Li2 Nb1 O6 Ta1 (space group R3), +1.5% biaxial strain in (0001), no Poisson relaxation / AM05 / theoretical bandgap 4.1 eV
iron(II,III) oxide (space group Fd-3m), at 8 gigapascals / PBE / density of states within about 0.4 eV of the Fermi energy 0.438 states/eV per atom / electron spin polarization in an energy window around EF -75.21 % / maximum local spin moment 3.461 Bohr magnetons [expt.: Fe3O4 (Fd-3m) at ambient pressure: ordered moment 3.6 μB (single crystal, for Fe, 298 K, B (octahedral) site, possibly 1.2% Ti, room temperature uncertain)]
NbRuSi (space group F-43m), on the lattice of VRuSi / PBE / density of states within about 0.2 eV of the Fermi energy 1.086 states/eV per atom / average electron speed at the Fermi level 3.507 10⁵ m/s
Co1 Ni1 W4 (space group R-3m), at 9 gigapascals / PBEsol / relative volume change -3.422 %
NbW2Mo (space group Imm2), +5.4% shear strain between [001] and [100] / LDA / density of states within about 0.2 eV of the Fermi energy 0.446 states/eV per atom
lithium metaborate (space group P2₁/c) / BLYP / theoretical bandgap 5.8 eV [expt.: optical gap 7.56 eV (vacuum-UV transmission cutoff)]
Cr6CdGe (space group Pm-3) / PBEsol / volume 12 A^3/atom
Ag1 Li1 Mg1 Sn1 (space group F-43m) / PET-MAD-S 1.6 (machine-learned potential) / wavenumber of the lowest-lying optical phonon at the Brillouin zone centre (negative if imaginary) 114.3 1/cm
C49 hafnium digermanide, +4.5% shear deformation between [010] and [001] / PBEsol / density of states within about 0.2 eV of the Fermi energy 0.256 states/eV per atom / energy relative to the unstrained structure 8.188 meV per atom / shear stress τ 3.476 GPa
NbCuCo2 (space group P4/mmm) / PBEsol (remark: without LO-TO splitting) / maximum zone-center phonon frequency (no LO-TO splitting) 268 1/cm
L12 NbZn3 (space group Pm-3m) / PBEsol / incompressibility 140 GPa
GaAlAsSb (space group R3m), +2% uniaxial strain along [0001] / GW (G₀W₀@PBEsol) / theoretical smallest direct gap 1.016 eV
Ag3 Bi1 (space group P-6m2) / PET-OMAD-S (machine-learned potential) / formation energy 0.2 eV per atom
Cd3 Mg1 O6 Zn2 (space group P31m), -0.5% strain applied along the [11-20] axis / PBEsol / volume 14 A^3/atom
Nb3 S7 Se1 W1 (space group P3m1), (0001) plane strained biaxially by -0.5% / optB88-vdW / theoretical bandgap 0.0 eV
Ba1 O4 Rh1 Sr1 (space group I4mm) / PBE (remark: doubtful) / density of states within about 0.2 eV of the Fermi energy 0.646 states/eV per atom / maximum local spin moment 0.000 Bohr magnetons
YScAl2O6 (space group P-3m1) / MACE-MPA-0 (machine-learned potential) / formation energy -3.4 eV per atom
BeZnO2 (space group Pmn21), -2% biaxial strain in the (001) plane / optB88-vdW / theoretical bandgap 2.5 eV
silver gallium sulfide (space group Pmn2₁) / r2SCAN+rVV10 (remark: doubtful: it includes the strain energy of another functional's geometry) / E − E(I-42d ordering) 109.8 meV per atom
trigonal tellurium / PBE+D3(BJ) / a-axis lattice constant 4.310 Å / lattice constant c 5.975 Å / mass per unit volume 6.614 g/cm^3 / average distance from each atom to its closest neighbor 2.917 Å / minimum nearest-neighbour distance for Te 2.917 Å [expt.: a = 4.457, c = 5.927 Å (hexagonal), density 6.24 g/cm³ (hexagonal-rhombohedral, 293 K)]
Ge1 Si5 W3 (space group Cm), +1.5% shear deformation between [001] and [010] / PBE / average distance from each atom to its closest neighbor 2.610 Å / minimum first-shell distance around Si 2.600 Å / maximum distance from Si to its first-shell neighbors 2.707 Å
CuGaSiO4 (space group Cc), +0.5% biaxial strain in the (001) plane / HSE06 / theoretical bandgap 1.8 eV
aluminum nitride (space group F-43m), +2% biaxial strain in (111), no Poisson relaxation / PBE (remark: without LO-TO splitting) / maximum zone-center phonon frequency (no LO-TO splitting) 612 1/cm [expt.: AlN (F-43m): highest zone-centre phonon 646 cm⁻¹ (film, infrared spectroscopic ellipsometry)]
Al3GaSb4 (space group P-43m) / HSE06@PBE / theoretical bandgap 1.0 eV
zinc oxide (space group F-43m), (111) plane strained biaxially by +1% / PBEsol+D3(BJ) / wavenumber of the lowest-lying optical phonon at the Brillouin zone centre (negative if imaginary) 415.1 1/cm
Cu1 F6 Li3 (space group P2₁/c) / PBE / mass per unit volume 3.280 g/cm^3 / average distance from each atom to its closest neighbor 1.936 Å / a-axis lattice constant 5.047 Å / b-axis lattice constant 5.151 Å / lattice constant c 9.199 Å / β (conventional cell) 122.9 degrees
Mo1 Se1 Te1 (space group P-3m1), (0001) plane strained biaxially by -2.4% / LDA / energy relative to the unstrained structure 16.86 meV per atom / direction-averaged in-plane stress σip (positive for tension) -5.237 GPa
Co1 Fe1 (space group Amm2) / PBEsol / a-axis lattice constant 3.968 Å / b-axis lattice constant 2.791 Å / lattice constant c 11.86 Å / mass per unit volume 8.707 g/cm^3 / average distance from each atom to its closest neighbor 2.408 Å / minimum nearest-neighbour distance for Co 2.400 Å [expt.: Co1 Fe1 (phase not stated): density 8.3 g/cm³ (Permendur, nominal 50% Co)]
tetradymite-type Sb₂SeTe₂, +1.5% strain applied along the [11-20] axis / B3LYP (remark: doubtful: the gap is so narrow that the bands may be crossed or inverted) / theoretical smallest direct gap 0.039 eV [expt.: unstrained Sb2SeTe2 (R-3m): band gap 0.34 eV (296 K, optical transmission)]
BAl3N4 (space group P-43m) / PBEsol / volume 9 A^3/atom
monoclinic barium bismuthate (space group C2/m) / PBEsol / volume 16 A^3/atom [expt.: volume 16.51 Å³/atom (diffraction)]
Al1 B1 P2 (space group P-3m1), at 2 gigapascals / PBE / theoretical bandgap 0.0 eV